DFT results

We ran HSE06@PBE on CaZnSSe [R3m] and found that its calculated minimum vertical band gap is 2.617 eV.
We ran r²SCAN on MgAl2GeO6 [R3] and found that its calculated minimum vertical band gap is 5.346 eV.
When TiRuRhAl [F-43m] (+2.4% biaxial strain in (110), no Poisson relaxation) is calculated with HSE (remark: doubtful), the calculated minimum vertical band gap is 0.343 eV.
When PtGeTe [Pca2<sub>1</sub>] is calculated with HSE12, the calculated minimum vertical band gap is 0.964 eV and the harmonic mean of the directional hole effective masses is 0.200 m₀.
We ran HSE on Cd<sub>5</sub>Se<sub>4</sub>Te [R3m] and found that its calculated minimum vertical band gap is 0.899 eV. When CdSe0.8Te0.2 (alloy, P63mc) is measured, the band gap is 1.56 eV (film, optical absorption).
When Ba<sub>4</sub>Al<sub>6</sub>O<sub>12</sub>Se [I-43m] is calculated with mBJ, the calculated minimum vertical band gap is 5.233 eV.
We ran r²SCAN on ScAgSe<sub>2</sub> [P-3m1] (+1.5% (10-10) biaxial strain) and found that its calculated minimum vertical band gap is 1.520 eV.
We ran HSE06+D3 on Al<sub>4</sub>Se<sub>4</sub>BrClI<sub>2</sub> [P1] and found that its calculated minimum vertical band gap is 2.880 eV.